{"formula": "Bi2GaCa6", "sg": "P-62m", "xc": "r2SCAN+rVV10", "density [g/cm^3]": 4.26, "atomisation energy per atom [eV/atom]": 3.12, "density of states at the Fermi level [per eV per atom]": 0.298}
{"formula": "CaMn2O4", "sg": "P21/m", "xc": "r2SCAN+U+rVV10", "volume magnetization μ0M [T]": 0.00, "E(lowest non-FM order) − E(FM) [meV per magnetic atom]": -50.8}
{"formula": "Y3Fe5O12", "sg": "C2", "xc": "r2SCAN+U", "remark": "the magnetic order is undecided", "maximum atomic magnetic moment μ_max [μ_B]": 3.90, "volume magnetization μ0M [T]": 0.23, "E(lowest non-FM order) − E(FM) [meV per magnetic atom]": -168, "experiment": "Y3Fe5O12 (garnet, Ia-3d): ordered moment 3.75 μB (for Fe, octahedral (a) site, polarized neutron diffraction), saturation magnetisation 0.175 T (nominal value)"}
{"formula": "TlH2SI", "sg": "Pmma", "xc": "r2SCAN+rVV10", "E_form [eV/atom]": -0.34}
{"formula": "BaZnBiSb", "sg": "I4/mmm", "xc": "r2SCAN", "mean atomic volume [Å³ per atom]": 31.4}
{"formula": "Ba(PF6)2", "sg": "P-3m1", "xc": "r2SCAN+rVV10", "net magnetization [μB per atom]": 0.00}
{"formula": "Ba2CePtO6", "sg": "Fm-3m", "xc": "r2SCAN", "mean atomic volume [Å³ per atom]": 15.0, "experiment": "volume 14.86 Å³/atom (diffraction)"}
{"formula": "Pd5K10Cl24", "sg": "P4mm", "xc": "HSEsol", "E_form [eV/atom]": -1.43}
{"formula": "CrLi2HO2", "sg": "P-3m1", "xc": "r2SCAN", "density [g/cm^3]": 3.20, "atomisation energy per atom [eV/atom]": 4.21}
{"formula": "FeAsS", "sg": "P21/c", "xc": "PBE", "net magnetization [μB per atom]": 0.00}
{"formula": "Na2Si2S5", "sg": "Cmcm", "xc": "r2SCAN", "net magnetization [μB per atom]": 0.00}
{"formula": "Tl2BiSbTe4", "sg": "R-3m", "xc": "rev-vdW-DF2", "density [g/cm^3]": 7.51, "energy relative to competing phases [meV per atom]": 3}
{"formula": "NiCs2P2", "sg": "Cmcm", "xc": "r2SCAN", "shear modulus μ [GPa]": 12, "elastic modulus [GPa]": 30}
{"formula": "V2ThO6", "sg": "C2/m", "xc": "r2SCANh", "r2SCANh band gap [eV]": 2.29, "r²SCANh direct–fundamental gap difference [eV]": 0.00}
{"formula": "Al8Ni4Y", "sg": "I4/mmm", "xc": "PBE", "density [g/cm^3]": 4.75, "energy relative to competing phases [meV per atom]": 3, "atomisation energy per atom [eV/atom]": 4.49, "density of states at the Fermi level [per eV per atom]": 0.36}
{"formula": "defect chalcopyrite HgGa2S4", "sg": "I-4", "xc": "r2SCAN+rVV10", "E_form [eV/atom]": -0.68}